Simulation summary

| crystal | space group | case | method | remark | volume per atom [Å^3/atom] | observed |
|---|---|---|---|---|---|---|
| Li2TaBiO6 | R3 | ε_biax = +0.5% in the (0001) plane | r²SCAN | - | 11.1 | - |
| ordered AlP0.2As0.2Sb0.6 | Imm2 | - | PBEsol | - | 25.9 | - |
| ZrTaSi2Te2 | Imma | - | r2SCAN+D3(BJ) | - | 21.6 | - |
| AuIn2 | R-3m | - | HSE06 | - | 24.1 | AuIn2 (Fm-3m): volume 22.91 Å³/atom (diffraction) |
| LaRh2NiB | P4/mmm | - | HSE06 | - | 14.7 | - |
| ordered Cd0.5Hg0.5S | R3m | - | Stillinger-Weber (force field) | - | 25.0 | - |
| Mg3ZnO4 | P-6m2 | at 6 GPa | PET-MAD-S 1.6 (machine-learned potential) | - | 10.6 | - |
| LiSr2O6I | R-3 | - | PBEsol+D3(BJ) | - | 11.9 | - |
| Ga2Se2Te | I41md | [001] axis strained uniaxially by +1% | r2SCAN-L | - | 29.3 | unstrained Ga2Se2Te (I41md): volume 28.26 Å³/atom (diffraction) |
| Cd2Zn5Te7 | R3m | - | r²SCAN | - | 30.4 | - |
| CsKNaAs | P-3m1 | - | HSE06 | - | 37.7 | - |
| Ca2Sb2O7 | P-1 | - | r²SCAN | - | 14.9 | Ca2Sb2O7 (Fd-3m): volume 12.27 Å³/atom (diffraction) |
| MoZn2Al | P4/mmm | - | LDA | - | 13.7 | - |
| LaNiAl4Ge2 | R-3m | - | r²SCAN | - | 19.5 | - |
| CsCuAlF6 | C2 | - | SevenNet-0 (machine-learned potential) | - | 17.3 | - |
| TaAu3Zn2 | P4/mmm | - | PBEsol | - | 15.9 | - |
| orthorhombic YInO3 | - | - | r2SCAN-L | - | 13.0 | YInO3 (P63cm): volume 13.86 Å³/atom (diffraction) |
| ordered Sr0.5Ca0.5YAu2Zn2 | C2/m | ε_biax = -2.4% in the (001) plane | r²SCAN | - | 21.7 | - |
| TaNiGa | I4mm | - | HSE06 | - | 14.0 | - |
| MgLaNiSi2 | I-4m2 | - | MACE-MPA-0 (machine-learned potential) | - | 18.6 | - |
| RbKNaP | P63mc | - | PBEsol | - | 31.4 | - |
| In5AlP4As2 | P3m1 | ε_biax = +1.6% in the (0001) plane | PBEsol | - | 26.0 | - |
| VPd2Al | Fm-3m | - | HSE06 | not the ground state | 14.8 | - |
| Mg2PbSnSe4 | P2/m | - | HSE06 | - | 24.5 | - |